Calculated properties

compound	symmetry	case	theory	result	lab value
monoclinic C6N6O3	#4	-	PET-OMAD-S+D3(BJ) (machine-learned potential)	cell volume per atom 13.0 Å³/atom	-
rhombohedral CdSnSi2O6	#148	-	r2SCANh	calculated minimum direct band gap 2.414 eV	-
tetragonal CaGa2Te4	#111	-	PBEsol	formation energy per atom -0.52 eV atom⁻¹	-
trigonal Sr2LaFe3O9	#164	+1% biaxial strain parallel to (0001), zero out-of-plane strain	PBEsol	net magnetic moment μ 0.65 μ_B/atom	-
orthorhombic HfTi2Ga4	#71	-	HSE06	calculated band gap 0.00 eV	-
trigonal YSc2S3	#164	-	r2SCAN	average DOS within approximately ±0.2 eV of the Fermi level 0.486 states/eV per atom	-
Ta3Mo4	R3m	-	r2SCAN	average DOS within approximately ±0.2 eV of the Fermi level 0.502 states/eV per atom; total-energy difference E − E_I4/mmm 57.39 meV per atom	-
tetragonal NaHg2GaS4	#121	+2.25% biaxial strain parallel to (001), zero out-of-plane strain	PBEsol	calculated minimum direct band gap 0.570 eV	-
CaMgOS	P63mc	-	TM	formation energy per atom -2.31 eV atom⁻¹	-
rhombohedral MgGeO3	#146	-1.2% equibiaxial strain in (0001)	HSE06	ε⊥ (normal to the (0001) plane) 0.722 %	-
trigonal LaTiTaO6	#163	-	HSE06	calculated minimum direct band gap 5.322 eV	-
kesterite Cu2ZnSnSe4	-	-	r2SCAN0	calculated band gap 1.61 eV	band gap 1.0 eV
hexagonal Hf3Ti3CoSeS	#174	-	r2SCAN+rVV10	average DOS within approximately ±0.2 eV of the Fermi level 0.540 states/eV per atom	-
monoclinic VMoCr2C2	#6	-	PBEsol	average DOS within approximately ±0.2 eV of the Fermi level 0.716 states/eV per atom; polycrystalline shear modulus in the Voigt-Reuss-Hill approximation 157.4 GPa; VRH Young's modulus 399.8 GPa; Hill-averaged Poisson ratio 0.270; longitudinal sound velocity vl (polycrystalline) 8.285 km s⁻¹; S-wave velocity of the polycrystalline material 4.652 km s⁻¹	-
orthorhombic Ta2Co3NiSi4	#21	-	r2SCAN	longitudinal sound velocity vl (polycrystalline) 6.310 km s⁻¹; S-wave velocity of the polycrystalline material 3.433 km s⁻¹; θD^el 491.1 K	-
tetragonal Sc5IrIn4	#123	-	PBEsol	cell volume per atom 20.6 Å³/atom	-